DFT results

As measured, UB2 (P6/mmm) has a band gap of 0 eV (a metal, no gap). According to r2SCAN meta-GGA, uranium diboride (UB₂) [P6/mmm, no. 191] has a calculated bandgap energy of 0.00 eV.

Experimentally, BaAl(BO3)F2 (P-62c) has an optical gap of 7.52 eV (UV absorption edge). At the HSE06 hybrid DFT level, BaAl(BO3)F2 [P63/m] shows a calculated bandgap energy of 8.30 eV.

According to r2SCAN meta-GGA, Y2AgIn2 [Pmc21] has a calculated bandgap energy of 0.00 eV.

According to r²SCAN+U, TiIrF₅ [C2/c, no. 15] has a calculated bandgap energy of 1.16 eV.

According to r²SCAN+rVV10, PtSnO [P2₁, no. 4] has a calculated bandgap energy of 0.00 eV.

According to GW (G0W0 from r²SCAN), Ag₃In(PO₄)₂ [C2/m, no. 12] has a calculated bandgap energy of 3.56 eV.

According to HSE06 hybrid DFT, Li4IrO4 [I4/m] has a calculated bandgap energy of 2.55 eV.

At the r2SCAN meta-GGA level, Zr₄BN₃ [Pm3̄m, no. 221] shows a calculated bandgap energy of 0.00 eV.